{"formula": "BiSbSe2S", "sg": "P-6m2", "case": "orbitals: Bi S Sb Se", "xc": "r²SCAN+D4", "monolayer CBM S(p) fraction [%]": 0.00, "Sb s contribution to the monolayer conduction band minimum [%]": 1, "monolayer CBM Sb(p) fraction [%]": 42, "Se s contribution to the monolayer conduction band minimum [%]": 9, "monolayer CBM Se(p) fraction [%]": 8}
{"formula": "Li5RhPd4In6 (110)", "sg": "F-43m", "xc": "DFT-r2SCAN", "remark": "on the Li2RhPd2In3 side of (110), C next to Rh, H to Pd and Rh", "E_ads(dissociated CH4, adjacent fragments, r2SCAN) [eV]": 0.25}
{"formula": "CsOs16Si14Sb2", "sg": "I4/mmm", "xc": "DFT-r2SCAN", "elongation of the Wulff polyhedron": 1, "particle flatness (Wulff model)": 6.34, "dominant facet family's share of the equilibrium crystal shape (ECS) area [%]": 76, "average surface energy of the equilibrium crystal shape [J/m^2]": 0.61, "energy of formation of a 5 nm nanocrystal [eV per atom]": -0.174, "ECS sphericity": 0.55}
{"formula": "NaSc6HfTa2C6F6", "sg": "C2/m", "xc": "DFT-r2SCAN", "formation energy from the elements [eV per atom]": -2.14}
{"formula": "Zr", "sg": "P6/mmm", "case": "nonmagnetic calculation", "xc": "DFT-r2SCAN", "atomic volume [Å3/atom]": 23.1, "experimental value": "Zr (Im-3m): volume = 23.72 Å³/atom (diffraction)"}
{"formula": "Ca2Si5N8", "sg": "Cc", "xc": "PBEsol ΔSCF, scaled to measurement", "position of the lowest-energy 4f-5d absorption band of trivalent cerium [eV]": 3.11, "Ce³⁺ 5d → 4f emission band position [eV]": 2.78}
{"formula": "HgZn4BeTe6 (301)", "sg": "C222", "xc": "r²SCAN+rVV10", "valence band maximum below the vacuum level [eV]": 5.38}
{"formula": "NdCuZn", "sg": "Pnma", "xc": "DFT-r2SCAN", "K0 [GPa]": 71}